Simulation summary

According to DFT-PBEsol, Zr₃HfSe₈ (P-4m2) has a formation energy from the elements of -1.1 eV/atom.

According to DFT-PBEsol, SnY₂Te₄ (Cm) (2 GPa) has an atomic volume of 32 A^3/atom.

At the DFT-PBEsol level, Au2CuSn (R3m) shows a formation energy from the elements of 0.0 eV/atom.

At the MACE-MPA-0 (machine-learned potential) level, Nb₄Ta₃Hf (Cmmm) shows a G_VRH of 19.48 GPa, a Hill-averaged Young's modulus of 56.00 GPa, a Poisson's ratio (Voigt–Reuss–Hill average) of 0.438, a longitudinal acoustic velocity (polycrystalline average) of 3.813 km s⁻¹, a polycrystalline transverse sound velocity of 1.270 km s⁻¹ and a Debye characteristic temperature from elastic data of 161.8 K.

According to WC, In₂SrBa (R3m) has a Debye characteristic temperature from elastic data of 151.7 K.

At the MACE-MPA-0 (machine-learned potential) level, AgFeO₄ (I-4) (+1.6% isotropic strain within the (100) plane) shows an atomic volume of 16 A^3/atom.

According to PBEsol+DMFT, Cu₂PtMn (P4/mmm) (7.5 GPa) has a long-time d-shell moment in the paramagnet (maximum over sites) of 3.760 μ_B and a largest instantaneous d-shell magnetic moment of 3.870 μ_B.

According to MACE-MPA-0 (machine-learned potential), Os₂NpSi₂ (I4/mmm) has an atomic volume of 17 A^3/atom.

At the DFT-r2SCAN level, RuCoNi (P3m1) shows a DOS within ~0.2 eV of EF of 0.954 states/eV per atom, an electron spin polarization in an energy window around EF of -42.67 %, a G_VRH of 114.5 GPa, a Hill-averaged Young's modulus of 296.9 GPa, a second-order elastic constant C11 of 420.6 GPa and a second-order elastic constant C12 of 180.8 GPa.

According to DFT-r2SCAN, Tl3WO3F3 (R3) (at 2 GPa) has an electron effective mass of 0.73 m_0.

At the HSE06+D3 level, C₂₀H₁₆ (P-1) (4.5 GPa) shows an a of 7.097 angstrom, a cell parameter along the b axis of 7.224 angstrom, a unit-cell parameter c of 11.58 angstrom, a density of 1.561 g/cm^3, an average nearest-neighbour interatomic distance of 1.138 angstrom and a distance from carbon to the closest atom in its first coordination shell of 1.062 angstrom. Measurements on C20H16 (P-1) find a = 7.632, b = 7.818, c = 12.445 Å (single crystal, 143 K, single-crystal X-ray diffraction, on the paper's own axes).

At the vdW-DF2 level, CaMg2Co (Cmcm) shows an atomic volume of 22 A^3/atom.

According to optB86b-vdW, RuAl2B2 (P4/mbm) has a DOS within ~0.2 eV of EF of 0.237 states/eV per atom.

At the DFT-PBEsol level, AgV₆Se₈ (R-3) (remark: without LO-TO splitting) shows a highest optical phonon frequency at Γ of 356 1/cm.

According to MVS, GaAlMn₂Ge₂ (Imma) (magnetic moments reversed on every other (110) plane) has a magnetization M of 0.0 Bohr magnetons per atom.

According to DFT-r2SCAN, zinc-blende HgSe (remark: doubtful) has a formation energy from the elements of -0.2 eV/atom. Experimentally, HgSe (F-43m) has a formation enthalpy of -58.6 kJ/mol, or -0.304 eV/atom (sphalerite).

According to HSE06+D3(BJ), C₄H₁₀S (P1) (remark: doubtful) has a directional harmonic mean hole mass ⟨1/mh*⟩⁻¹ of 4.493 m_0.

At the r²SCAN0 level, γ-Si3N4 (Fd-3m) (-0.8% uniaxial strain along [110]) shows a calculated VBM–CBM gap of 5.9 eV. In experiments on unstrained Si3N4 (Fd-3m), the band gap is 5.05 eV.

At the SevenNet-l3i5 (machine-learned potential) level, AgPt₆Zr (Cmmm) (Cmmm site ordering) shows an atomic volume of 16 A^3/atom.

According to vdW-DF-C09, AlIr₂Ca₂ (Immm) (uniaxial strain ∥ [001]: -0.75%) has a DOS within ~0.2 eV of EF of 0.418 states/eV per atom.

At the MACE-MPA-0 (machine-learned potential) level, AuK₅As₂ (R-3m) shows a G_VRH of 6.97 GPa, a Hill-averaged Young's modulus of 18.50 GPa, a second-order elastic constant C11 of 31.26 GPa, a second-order elastic constant C12 of 15.97 GPa, a second-order elastic constant C13 of 6.11 GPa and a second-order elastic constant C33 of 41.69 GPa.

According to PBEsol+DMFT, Ni9AuSn2 (P4/mmm) has a long-time d-shell moment in the paramagnet (maximum over sites) of 0.310 μ_B, a largest instantaneous d-shell magnetic moment of 1.023 μ_B and a ratio of the quasiparticle effective mass to the band mass of 1.873.

According to PET-OMAD-S (machine-learned potential), AlGa₄InN₆ (P3) (ε = -1.5% along [0001], all other strain components zero) has a strain-induced change in total energy of 2.800 meV/atom and a σ_uniaxial (tensile > 0) of -5.113 GPa.

According to PET-MAD-S 1.6 (machine-learned potential), Al₂BAs₃ (Imm2) (under +2.25% shear between [001] and [100]) has a strain-induced change in total energy of 2.365 meV/atom and a shear stress of 1.672 GPa.